AgCrSe2 [R3m] / hybrid DFT (HSE06) / theoretical bandgap 1.25 eV [lab value: band gap 0.5 eV (ordered layered phase, single crystal, optical conductivity from reflectivity)]
Al2Se [P-3m1] / r²SCAN+rVV10 / elastic shear modulus 37 GPa / Young modulus 94 GPa
GeSi$_{2}$O$_{6}$ [C2/c, monoclinic] / DFT (r2SCAN) / lattice thermal conductivity along the a axis at 300 K from the Boltzmann transport equation with r2SCAN 4.93 W/(m·K) / lattice thermal cond. κ$_{latt}$ ∥ b (T = 300 K, r2SCAN, Boltzmann eq.) 2.78 W/(m·K) / c-axis κ$_{lat}$ at 300 K from first-principles Boltzmann transport (r²SCAN) 4.41 W/(m·K) / phonon MFP at 50% of cumulative κ$_{L}$ at 300 K from the Boltzmann transport equation with r2SCAN 6.5 nm / isotopically pure average lattice thermal conductivity at 300 K (r2SCAN, BTE) 4.04 W/(m·K) / r2SCAN BTE 4ph share of heat-carrying phonon scattering at T = 300 K 30.1 %
Y$_{2}$Au$_{2}$In [P4/mbm, tetragonal] / r²SCAN, with independent particles / imaginary refractive index k of the film at 193 nm 1.59 / refractive index n of the film at 193 nm 1.41 / thickness for OD 3 at 193 nm 69 nm
BiIrS [P2$_{1}$3, cubic] / DFT (r2SCAN) / elastic shear modulus 82 GPa / Young modulus 205 GPa
CaCN2 [R-3m] / r²SCANh / theoretical direct band gap 5.50 eV / density ρ 2.30 g cm⁻³ / energy relative to competing phases -460 meV/atom [lab value: density 2.29 g/cm³ (given as specific gravity)]
Hg$_{3}$BeTe$_{4}$ [P$\bar{4}$3m, cubic] / strained cells' stresses (r²SCAN+rVV10) / longitudinal (P-wave) modulus fed into AMSET 70 GPa
SnAsTe$_{3}$ [R3m, rhombohedral], wavelength: 633, thickness: 10 / DFT (r2SCAN) / b* component in CIE L*a*b* color space -6 / chroma √(a*² + b*²) 6 / solar absorption efficiency of a flat surface 35 % / luminous transmittance in daylight (10 nm film) 10 % / bandwidth of hyperbolic dispersion 0.00 eV / reflectance contrast between polarisations at 633 nm 1 points
MgZn$_{4}$Se$_{5}$(11$\bar{2}$0) [P3m1, trigonal] / r²SCAN+rVV10 / IP 6.04 eV
Li2TiO3 [C2/m] / DFT (r2SCAN) / formation enthalpy -2.87 eV atom⁻¹ [lab value: Li2TiO3 (C2/c): formation enthalpy -1670.7 kJ/mol (298.15 K)]
Cu2HgSiSeS3 [Cm] / hybrid DFT (HSE06) / theoretical direct band gap 1.39 eV
NbO(AsO$_{4}$) [P4/n, tetragonal], carriers: electrons / HSE06 with spin-orbit coupling where it matters, over all directions / electron effective mass m* 0.81 m₀